Computed values

α-elemental tin in Fd-3m
functional: DFT (PBEsol)
Poisson's ratio (Voigt–Reuss–Hill average): 0.285
HV (empirical estimate): 3.193 GPa
longitudinal sound velocity vl (polycrystalline): 3.525 km s⁻¹
transverse elastic wave velocity in the polycrystal: 1.932 km s⁻¹
θD^el: 196.4 K
observed: Debye temperature 210 K (gray); Sn (I41/amd): Vickers hardness 5 kgf/mm², longitudinal speed of sound 3320 m/s (298 K, rolled), transverse speed of sound 1594 m/s (293 K); Sn (beta (white tin), I41/amd): Poisson's ratio 0.33

B1 rubidium fluoride
functional: DFT (PBEsol)
Poisson's ratio (Voigt–Reuss–Hill average): 0.287
longitudinal sound velocity vl (polycrystalline): 3.536 km s⁻¹
transverse elastic wave velocity in the polycrystal: 1.931 km s⁻¹
θD^el: 228.6 K
observed: Poisson's ratio 0.276 (298.15 K), longitudinal speed of sound 3.42 km/s (rock salt, polycrystal), transverse speed of sound 1.828 km/s (rock salt, 295 K, Hill average of single-crystal constants, ultrasonic pulse), Debye temperature 228 K